Computed values

isotropic Eliashberg theory in r²SCAN run on ZrNbRh6 [Fm-3m] finished: r2SCAN superconducting transition temperature from isotropic Eliashberg theory = 0.0 K
isotropic Eliashberg theory in r²SCAN run on HfZrO [P2₁/c, No. 14] finished: r2SCAN superconducting transition temperature from isotropic Eliashberg theory = 0.0 K
isotropic Eliashberg theory in r²SCAN run on PaAs2 [P4/nmm] finished: r2SCAN superconducting transition temperature from isotropic Eliashberg theory = 0.0 K
isotropic Eliashberg theory in r²SCAN run on LuBeGe [P6̄m2, No. 187] finished: r2SCAN superconducting transition temperature from isotropic Eliashberg theory = 0.1 K
isotropic Eliashberg theory in r²SCAN run on Ba2In7Ge [P-4m2] finished: r2SCAN superconducting transition temperature from isotropic Eliashberg theory = 0.2 K
isotropic Eliashberg theory in r²SCAN run on SrGe2 [P-3m1] finished: r2SCAN superconducting transition temperature from isotropic Eliashberg theory = 0.0 K
isotropic Eliashberg theory in r²SCAN run on Mg2Pd5Sb [Pbam] finished: r2SCAN superconducting transition temperature from isotropic Eliashberg theory = 0.0 K
isotropic Eliashberg theory in r²SCAN run on ScNiIn [Pmma, No. 51] finished: r2SCAN superconducting transition temperature from isotropic Eliashberg theory = 1.4 K
isotropic Eliashberg theory in r²SCAN run on TmZr₂Pb [Cmcm, No. 63] finished: r2SCAN superconducting transition temperature from isotropic Eliashberg theory = 0.0 K
isotropic Eliashberg theory in r²SCAN run on Tb₆In₂C [Fm3̄m, No. 225] finished: r2SCAN superconducting transition temperature from isotropic Eliashberg theory = 1.8 K
isotropic Eliashberg theory in r²SCAN run on Ba₃Ag₂Au₃ [P6̄2m, No. 189] finished: r2SCAN superconducting transition temperature from isotropic Eliashberg theory = 0.0 K
isotropic Eliashberg theory in r²SCAN run on ZrTaSi [Pnma, No. 62] finished: r2SCAN superconducting transition temperature from isotropic Eliashberg theory = 0.0 K
isotropic Eliashberg theory in r²SCAN run on SrPd4As2 [P42/mnm] finished: r2SCAN superconducting transition temperature from isotropic Eliashberg theory = 0.0 K
isotropic Eliashberg theory in r²SCAN run on Hf2Si [I4/mcm] finished: r2SCAN superconducting transition temperature from isotropic Eliashberg theory = 0.0 K
isotropic Eliashberg theory in r²SCAN run on Ca3Ir4Ge4 [I-43m] finished: r2SCAN superconducting transition temperature from isotropic Eliashberg theory = 4.4 K [measured: superconducting temperature 1.8 K (roughly, from the heat capacity, on a polycrystal)]
isotropic Eliashberg theory in r²SCAN run on Nb3GaC [Cmcm] finished: r2SCAN superconducting transition temperature from isotropic Eliashberg theory = 1.7 K
isotropic Eliashberg theory in r²SCAN run on A15 V3As [Pm-3n] finished: r2SCAN superconducting transition temperature from isotropic Eliashberg theory = 0.6 K [measured: superconducting temperature 0.2 K (A15 (Cr3Si type))]
isotropic Eliashberg theory in r²SCAN run on NiPdSn2 [Pmc21] finished: r2SCAN superconducting transition temperature from isotropic Eliashberg theory = 0.0 K
isotropic Eliashberg theory in r²SCAN run on Ba2Pt [R-3m] finished: r2SCAN superconducting transition temperature from isotropic Eliashberg theory = 0.0 K
isotropic Eliashberg theory in r²SCAN run on ScZr₂N₃ [I4/mmm, No. 139] finished: r2SCAN superconducting transition temperature from isotropic Eliashberg theory = 4.2 K
isotropic Eliashberg theory in r²SCAN run on Zr5O2N [C2/c] finished: r2SCAN superconducting transition temperature from isotropic Eliashberg theory = 1.3 K